Simulation summary

According to AM05, La3 Sn1 [I4/mmm] has a cell volume per atom of 30.4 Å³/atom. In experiments on La3 Sn1 (Pm-3m), the volume is 33.65 Å³/atom (diffraction).
According to MS1, F4 H2 K1 Tl1 [I422] has a cell volume per atom of 15.0 Å³/atom.
At the GGA-PBEsol level, Fe5 Ni1 [P4/mmm] (+3% uniaxial strain parallel to [001]) (remark: not the ground state) shows a cell volume per atom of 11.2 Å³/atom.
According to GGA-PBEsol, As2 K3 Na6 P1 [Immm] (biaxial ε∥ = +1.5%, (010) plane) has a cell volume per atom of 24.5 Å³/atom.
According to r²SCAN, NaBiTi2O6 [C2/m] has a cell volume per atom of 15.3 Å³/atom.
According to MS-PBEl, In1 S1 Y3 [Pm-3m] has a cell volume per atom of 27.6 Å³/atom.
At the GGA-PBEsol level, H6 La1 Rh1 [R-3m] shows a cell volume per atom of 8.8 Å³/atom.
At the PET-OMat-S (machine-learned potential) level, WAs₂ (tungsten diarsenide) [P6₄22] shows a cell volume per atom of 16.5 Å³/atom.
According to MS-B86bl, BaLa2Ir [R3m] has a cell volume per atom of 41.0 Å³/atom.
According to HISS, TaMnFeSn [F-43m] has a cell volume per atom of 13.8 Å³/atom.
At the r²SCAN level, Mg₂C (dimagnesium carbide) [Fm-3m] (biaxial ε∥ = -1.5%, (001) plane) shows a cell volume per atom of 12.9 Å³/atom.
At the PET-MAD-S 1.6 (machine-learned potential) level, Ag1 Al1 Cl6 Cs1 Fr1 [F-43m] shows a cell volume per atom of 27.0 Å³/atom.
At the MACE-MPA-0 (machine-learned potential) level, Al1 Au2 Ba1 Zn1 [I-4m2] shows a cell volume per atom of 23.7 Å³/atom.
According to GGA-PBEsol, Cu4TiTe4 [I-42m] (at 8 GPa) has a cell volume per atom of 20.8 Å³/atom.
According to HSE, Al1 Ga3 N3 P1 [P3m1] has a cell volume per atom of 13.2 Å³/atom.
According to r²SCAN, Br6 P1 Rb1 [C2/m] (biaxial ε∥ = -1.5%, (001) plane) has a cell volume per atom of 34.0 Å³/atom.
According to r²SCAN, Ru2 V1 Zn1 [P4/mmm] (-1.5% uniaxial strain parallel to [110]) has a cell volume per atom of 13.2 Å³/atom.
At the PBEsol0 level, O6 Pb3 Sn1 [R-3] (at 1.5 GPa) shows a cell volume per atom of 13.7 Å³/atom.
At the vdW-DF3-opt1 level, F6 In1 La1 [Fm-3m] shows a cell volume per atom of 21.3 Å³/atom.
According to SevenNet-l3i5 (machine-learned potential), As2 In3 S1 [P-3m1] has a cell volume per atom of 23.1 Å³/atom.
At the GFN1-xTB (tight binding) level, C1 Ge1 Si4 [Imm2] shows a cell volume per atom of 18.1 Å³/atom.
According to PET-OMAD-S (machine-learned potential), Al6 Nb1 Ta1 [C2/m] has a cell volume per atom of 15.6 Å³/atom.
According to GGA-PBEsol, Cd1 Cs2 P2 Rb2 [R-3m] has a cell volume per atom of 41.4 Å³/atom.
According to r2SCAN+D3(BJ)-ATM, HgCd2S2Se [R3m] has a cell volume per atom of 26.4 Å³/atom.
At the r2SCAN+rVV10 level, Cu1 Ga3 Sb2 Te2 [P-4m2] shows a cell volume per atom of 27.7 Å³/atom.
According to GGA-PBEsol, C4 Hf1 Nb2 Ta1 [Pmmm] has a cell volume per atom of 11.3 Å³/atom.
At the MACE-MPA-0 (machine-learned potential) level, Li2 Na1 S4 Ta1 [P-42m] (biaxial ε∥ = +1.5%, (001) plane) shows a cell volume per atom of 33.3 Å³/atom.
According to HSE, Pb4 S1 Sn1 Te4 [R-3m] has a cell volume per atom of 32.3 Å³/atom.
At the GGA-PBEsol level, Ac1 Lu1 Na2 S4 [P2/m] shows a cell volume per atom of 24.0 Å³/atom.
According to GGA-PBEsol, In1 Pd3 [Pm-3m] (+1.6% uniaxial strain parallel to [110]) has a cell volume per atom of 15.7 Å³/atom.
According to PET-OMAD-S (machine-learned potential), MgCd3Se4 [R3m] has a cell volume per atom of 27.6 Å³/atom.
According to rev-vdW-DF2, Ge1 Ru2 Ta1 [Fm-3m] has a cell volume per atom of 14.9 Å³/atom.